{"compound": "B2 RuAl", "space_group": "Pm-3m", "system": "(110) surface, 4.2 Å film", "method": "DFT-PBE", "electronic density of states near the Fermi level (within about 0.2 eV) [states/eV per atom]": 1.560}
{"compound": "K₂PtC₂", "system": "(11-20) film, ≈10-Å-thick layer with the outermost K substituted by Cs, indices in the ordered crystal's lattice basis", "method": "DFT-PBEsol", "E_vac − E_CBM [eV]": 1.10}
{"compound": "monoclinic CrAlB₃", "space_group": "Cm", "system": "(010) surface plane, 4.4 Å slab", "method": "DFT-PBE", "remark": "doubtful", "E_vac − EF [eV]": 4.22}
{"compound": "tetradymite-type Sb2SeTe2", "space_group": "R-3m", "method": "MACE-MPA-0+D3(BJ) (machine-learned potential)", "volume per atom [A^3/atom]": 29.8, "experimental value": "volume = 30.32 Å³/atom (302 K, diffraction)"}